{"compound": "ordered Sr0.5Ca0.5O", "space_group": "No. 123", "method": "DFT (r2SCAN)", "remark": "without LO-TO splitting", "highest phonon wavenumber at q = 0 (without LO–TO splitting) [cm-1]": 387}
{"compound": "half-Heusler TiPtGe", "space_group": "F-43m", "system": "+3% biaxial strain in the (110) plane", "method": "DFT (r2SCAN)", "remark": "without LO-TO splitting", "highest phonon wavenumber at q = 0 (without LO–TO splitting) [cm-1]": 242}
{"compound": "Sc2AgAl", "space_group": "No. 123", "system": "lattice parameters set to Sc2CuAl values", "method": "DFT (r2SCAN)", "remark": "without LO-TO splitting", "highest phonon wavenumber at q = 0 (without LO–TO splitting) [cm-1]": 317}
{"compound": "ScInS2", "space_group": "No. 194", "system": "ε_biax = -3% in the (0001) plane", "method": "DFT-PBEsol", "remark": "without LO-TO splitting", "highest phonon wavenumber at q = 0 (without LO–TO splitting) [cm-1]": 386}
{"compound": "YAgZnAl2", "space_group": "No. 107", "system": "lattice parameters set to YCuZnAl2 values", "method": "DFT-PBEsol", "remark": "without LO-TO splitting", "highest phonon wavenumber at q = 0 (without LO–TO splitting) [cm-1]": 342}
{"compound": "Pb2TiSe2S2", "space_group": "No. 42", "system": "lattice parameters set to Cd2TiSe2S2 values", "method": "DFT-PBEsol", "remark": "without LO-TO splitting", "highest phonon wavenumber at q = 0 (without LO–TO splitting) [cm-1]": 396}
{"compound": "Cd2GeSe4", "space_group": "No. 82", "method": "DFT (r2SCAN)", "remark": "without LO-TO splitting", "highest phonon wavenumber at q = 0 (without LO–TO splitting) [cm-1]": 280}
{"compound": "famatinite In0.25Ga0.75As", "system": "at 6 GPa", "method": "CHGNet 0.3.0 (machine-learned potential)", "remark": "without LO-TO splitting", "highest phonon wavenumber at q = 0 (without LO–TO splitting) [cm-1]": 225}
{"compound": "Ca2SF2", "space_group": "No. 164", "system": "[0001], [1-100] shear strain component = +1.5%", "method": "DFT (r2SCAN)", "remark": "without LO-TO splitting", "highest phonon wavenumber at q = 0 (without LO–TO splitting) [cm-1]": 332}
{"compound": "VIr2Zn", "space_group": "No. 123", "method": "DFT (r2SCAN)", "remark": "without LO-TO splitting", "highest phonon wavenumber at q = 0 (without LO–TO splitting) [cm-1]": 300}
{"compound": "Ni2AuSi", "space_group": "P4/mmm", "method": "HISS", "remark": "without LO-TO splitting", "highest phonon wavenumber at q = 0 (without LO–TO splitting) [cm-1]": 281}
{"compound": "In3Al3NP5", "space_group": "No. 156", "system": "at 4.5 GPa", "method": "DFT-PBEsol", "remark": "without LO-TO splitting", "highest phonon wavenumber at q = 0 (without LO–TO splitting) [cm-1]": 536}
{"compound": "Mg2Ta2Ti", "space_group": "No. 139", "method": "DFT-PBEsol", "remark": "without LO-TO splitting", "highest phonon wavenumber at q = 0 (without LO–TO splitting) [cm-1]": 250}
{"compound": "ordered Cd0.25Hg0.75Se0.25Te0.75", "space_group": "No. 38", "method": "PBEsol+D3(BJ)", "remark": "without LO-TO splitting", "highest phonon wavenumber at q = 0 (without LO–TO splitting) [cm-1]": 172}
{"compound": "TlSbF4", "space_group": "C2", "method": "DFT (r2SCAN)", "remark": "without LO-TO splitting", "highest phonon wavenumber at q = 0 (without LO–TO splitting) [cm-1]": 514}
{"compound": "MgScAlO4", "space_group": "No. 74", "method": "hybrid DFT (HSE06)", "remark": "without LO-TO splitting", "highest phonon wavenumber at q = 0 (without LO–TO splitting) [cm-1]": 700, "experimental value": "MgScAlO4 (alloy, R-3m): highest zone-centre phonon 840 cm⁻¹ (polarised Raman scattering)"}
{"compound": "NbNi3", "space_group": "No. 59", "method": "PET-OMat-S (machine-learned potential)", "remark": "without LO-TO splitting", "highest phonon wavenumber at q = 0 (without LO–TO splitting) [cm-1]": 259}
{"compound": "Li2Ba2PAs", "space_group": "P-6m2", "method": "DFT-PBEsol", "remark": "without LO-TO splitting", "highest phonon wavenumber at q = 0 (without LO–TO splitting) [cm-1]": 359}
{"compound": "TaNi2In", "space_group": "No. 225", "method": "SOGGA", "remark": "without LO-TO splitting", "highest phonon wavenumber at q = 0 (without LO–TO splitting) [cm-1]": 204}
{"compound": "LaZnSi", "space_group": "No. 74", "method": "DFT-PBEsol", "remark": "without LO-TO splitting", "highest phonon wavenumber at q = 0 (without LO–TO splitting) [cm-1]": 388}
{"compound": "Ba4N2HI", "space_group": "No. 166", "method": "r2SCAN+D3(BJ)-ATM", "remark": "without LO-TO splitting", "highest phonon wavenumber at q = 0 (without LO–TO splitting) [cm-1]": 731}
{"compound": "KNaZn3O4", "space_group": "No. 8", "method": "DFT (r2SCAN)", "remark": "without LO-TO splitting", "highest phonon wavenumber at q = 0 (without LO–TO splitting) [cm-1]": 647}
{"compound": "beta-V2O5", "system": "ε = +2.4% along [100], all other strain components zero", "method": "r2SCAN+D3(BJ)", "remark": "without LO-TO splitting", "highest phonon wavenumber at q = 0 (without LO–TO splitting) [cm-1]": 1100, "experimental value": "unstrained V2O5 (P21/m): highest zone-centre phonon 1017 cm⁻¹ (powder, Raman spectroscopy)"}
{"compound": "CaAu2AgZn2", "space_group": "P-3m1", "system": "-3% biaxial strain in the (0001) plane, other dimensions held", "method": "DFT-PBEsol", "remark": "without LO-TO splitting", "highest phonon wavenumber at q = 0 (without LO–TO splitting) [cm-1]": 219}
{"compound": "Cd2Sc3InO8", "space_group": "No. 166", "method": "r2SCAN+D3(BJ)", "remark": "without LO-TO splitting", "highest phonon wavenumber at q = 0 (without LO–TO splitting) [cm-1]": 636}
{"compound": "Al2Se2Te", "space_group": "No. 109", "system": "at 8 GPa", "method": "DFT (r2SCAN)", "remark": "without LO-TO splitting", "highest phonon wavenumber at q = 0 (without LO–TO splitting) [cm-1]": 474}
{"compound": "YGaH6", "space_group": "No. 166", "system": "ε_biax = +2% in the (0001) plane", "method": "HISS", "remark": "without LO-TO splitting", "highest phonon wavenumber at q = 0 (without LO–TO splitting) [cm-1]": 1722}
{"compound": "ordered BiSeI0.5Br0.5", "space_group": "No. 6", "method": "HSE06+D3", "remark": "without LO-TO splitting", "highest phonon wavenumber at q = 0 (without LO–TO splitting) [cm-1]": 184}
{"compound": "Si3C", "space_group": "No. 164", "system": "+3% uniaxial deformation along [11-20]", "method": "CHGNet 0.3.0 (machine-learned potential)", "remark": "doubtful: it relaxed to a cell whose proportions differ from the given one's by over 8%; without LO-TO splitting", "highest phonon wavenumber at q = 0 (without LO–TO splitting) [cm-1]": 694}
{"compound": "Ca3SbIBr2", "space_group": "No. 123", "method": "hybrid DFT (HSE06)", "remark": "without LO-TO splitting", "highest phonon wavenumber at q = 0 (without LO–TO splitting) [cm-1]": 229}
{"compound": "CdSnZn2Te4", "space_group": "No. 12", "system": "ε_biax = +1% in the (010) plane", "method": "DFT-PBEsol", "remark": "without LO-TO splitting", "highest phonon wavenumber at q = 0 (without LO–TO splitting) [cm-1]": 143}
{"compound": "In3Ga3SSe5", "space_group": "No. 8", "system": "ε_biax = +1% in the (001) plane", "method": "SevenNet-0+D3(BJ) (machine-learned potential)", "remark": "without LO-TO splitting", "highest phonon wavenumber at q = 0 (without LO–TO splitting) [cm-1]": 284}